First-principles data

compound  symmetry  case  theory  remark  result  observed
orthorhombic ordered Mg<sub>0.75</sub>Zn<sub>0.25</sub>O  No. 65  ε<sub>biax</sub> = -3% in the (001) plane, all other strains zero  DFT (PBEsol)  -  lowest optical phonon frequency at Γ (imaginary shown as negative) 175.0 cm^-1  -
rhombohedral HfTa<sub>2</sub>NbC<sub>4</sub>  No. 160  constrained to the HfTa<sub>2</sub>VC<sub>4</sub> lattice  DFT (PBEsol)  -  calculated band gap E<sub>g</sub> 0.0 eV  -
monoclinic RhBi<sub>2</sub>  -  -  DFT (PBEsol)  -  cell volume per atom 24 A^3/atom  volume 24.14 Å³/atom (diffraction)
orthorhombic RbCeOSe  No. 25  +2.4% biaxial strain parallel to (001)  DFT (PBEsol)  -  longest O–neighbour distance in the first coordination sphere 2.192 Å; lattice strain Δd/d<sub>0</sub> of the (001) planes -3.489 %  -
tetragonal Ca<sub>2</sub>AlTaO<sub>6</sub>  No. 87  -3% [100] uniaxial strain  SevenNet-l3i5 (machine-learned potential)  -  energy relative to the unstrained structure 7.261 meV atom⁻¹; uniaxial stress σ (positive in tension) -6.762 GPa  -
InGaAl2N4  I-4  +2.4% uniaxial strain along [100]  DFT (LDA)  -  cell volume per atom 12 A^3/atom  -
monoclinic YGaAl<sub>2</sub>N<sub>4</sub>  No. 6  -  GW (G₀W₀@PBE)  -  calculated E<sub>g</sub> (direct) 3.846 eV  -
Mn5Si3-type Nb<sub>5</sub>Si<sub>3</sub>  -  -1% biaxial strain parallel to (11-20)  DFT (PBEsol)  doubtful: the average over energy may be far from the value at the Fermi level itself, and can even change the other way  near-Fermi-level density of states (DOS, window half-width ≈ 0.4 eV) 0.686 states/eV per atom  -
MnVNP  Cc  -0.8% biaxial strain in the (001) plane  DFT (LDA)  doubtful: the average over energy may be far from the value at the Fermi level itself, and can even change the other way  near-Fermi-level density of states (DOS, window half-width ≈ 0.4 eV) 0.749 states/eV per atom  -
tetragonal HfNiZn<sub>5</sub>  No. 123  -  DFT (PBE)  -  formation energy per atom -0.2 eV/atom  -
trigonal TiGeSi<sub>2</sub>O<sub>8</sub>  No. 156  at 10 GPa  PET-OMAD-S (machine-learned potential)  -  cell volume per atom 18 A^3/atom  -
monoclinic Pt<sub>3</sub>PdGeSi<sub>3</sub>  No. 6  -  SevenNet-0 (machine-learned potential)  -  formation energy per atom -0.6 eV/atom  -